First-principles data

PBE0 run on calcium metastannate in Pnma, no. 62 finished: elastic constant C33 = 272 GPa, elastic constant C44 = 82.7 GPa, elastic constant C66 = 100 GPa
AM05 run on elemental ruthenium finished: elastic constant C33 = 721 GPa, elastic constant C44 = 210 GPa, elastic constant C66 = 216 GPa [experimental value: C33 640.5 GPa, C44 181 GPa (hcp, 300 K), C66 187.4 GPa (hexagonal, single crystal, 298 K)]
HSE06+D3 run on α-PbAlO4B finished: elastic constant C33 = 165 GPa, elastic constant C44 = 99.4 GPa, elastic constant C66 = 65.6 GPa
RPBE run on NaAl11O17 in P63/mmc finished: elastic constant C33 = 242 GPa, elastic constant C44 = 39.5 GPa, elastic constant C66 = 89.1 GPa [experimental value: C33 245 GPa (beta alumina, single crystal, inelastic neutron scattering), C44 50 GPa (beta alumina, single crystal, inelastic neutron scattering), C66 108 GPa (beta alumina, single crystal, optical interferometry)]
HSE06 run on IrEuGe3 in I4mm, no. 107 finished: elastic constant C33 = 172 GPa, elastic constant C44 = 42.2 GPa, elastic constant C66 = 45.8 GPa
vdW-DF3-opt2 run on AlB2-type HfB2 in P6/mmm finished: elastic constant C33 = 458 GPa, elastic constant C44 = 267 GPa, elastic constant C66 = 267 GPa
optB86b-vdW run on barium sulphate in Pnma, no. 62 finished: elastic constant C33 = 111 GPa, elastic constant C44 = 7.3 GPa, elastic constant C66 = 26.4 GPa
revPBE+D3 run on alpha-Fe2O3 in R-3c finished: elastic constant C33 = 261 GPa, elastic constant C44 = 64.9 GPa, elastic constant C66 = 74.7 GPa [experimental value: C33 299.2 GPa (single crystal, 298 K, ultrasonic), C44 85.69 GPa (hematite, single crystal, 298 K), C66 93.5 GPa (hematite, single crystal)]